{"formula": "CuTlTe2", "sg": "I-42d", "case": "-0.5% biaxial strain in the (001) plane", "xc": "r2SCAN meta-GGA", "(001) out-of-plane strain [%]": 0.615}
{"formula": "TaLi2NaO4", "sg": "C2/m", "xc": "r2SCAN meta-GGA", "remark": "doubtful: two programs disagree under PBEsol", "ε(0)": 39}
{"formula": "Li4NCl", "sg": "R-3m", "case": "-0.5% biaxial strain in the (0001) plane", "xc": "DFT (PBEsol)", "energy difference ΔE with respect to the unstrained lattice [meV per atom]": 0.233, "mean in-plane stress σ∥ (positive = tensile) [GPa]": -0.587}
{"formula": "Sn2Al3RuY3", "sg": "P-62m", "xc": "r2SCAN meta-GGA", "density of states within about 0.2 eV of the Fermi energy [states/eV per atom]": 0.295}
{"formula": "ordered AlP0.5Sb0.5", "sg": "R3m", "case": "under 1 GPa", "xc": "DFT (PBEsol)", "average volume per atom [Å³ per atom]": 24}
{"formula": "GaAgCl3Br", "sg": "P1", "xc": "DFT-LDA", "average volume per atom [Å³ per atom]": 26}
{"formula": "In6P5As", "sg": "Pmm2", "xc": "PET-OMAD-S (machine-learned potential)", "bulk elastic modulus [GPa]": 63}
{"formula": "ordered Sn0.4Ge0.6", "sg": "Imma", "xc": "GFN1-xTB (tight binding)", "elastic Debye temperature θD [K]": 218.5}
{"formula": "ZnCuAgGeTe4", "sg": "I-4", "xc": "MACE-MPA-0 (machine-learned potential)", "average volume per atom [Å³ per atom]": 30}
{"formula": "ordered CdSe0.5S0.25Te0.25", "sg": "Pm", "xc": "DFT (PBEsol)", "ΔEf [eV atom⁻¹]": -0.5}
{"formula": "fluorite-type SrCl2", "sg": "Fm-3m", "case": "-1.6% uniaxial strain along [110]", "measured": "unstrained SrCl2 (Fm-3m): volume 28.23 Å³/atom (diffraction)", "xc": "rVV10", "average volume per atom [Å³ per atom]": 28}
{"formula": "SbAsN6", "sg": "R3", "case": "uniaxial strain ∥ [11-20]: +1%", "xc": "HSE06 hybrid DFT", "computed lowest direct band-gap energy E_dir [eV]": 1.904}
{"formula": "ordered Ba0.5Sr0.5Pd2Sn2", "sg": "P-1", "xc": "r2SCAN meta-GGA", "average volume per atom [Å³ per atom]": 25}
{"formula": "Cd7S2Se2Te3", "sg": "R3m", "xc": "DFT (PBEsol)", "remark": "without LO-TO splitting", "maximum zone-center phonon frequency (no LO-TO splitting) [cm⁻¹]": 272}
{"formula": "AlZn2MgCa", "sg": "I-4m2", "case": "-1.5% equibiaxial strain in (001)", "xc": "r2SCAN meta-GGA", "density of states within about 0.2 eV of the Fermi energy [states/eV per atom]": 0.469, "mean in-plane stress σ∥ (positive = tensile) [GPa]": -1.317}
{"formula": "Zr4C2SSe", "sg": "P-6m2", "xc": "r2SCAN+SOC", "ΔEf [eV atom⁻¹]": -1.5}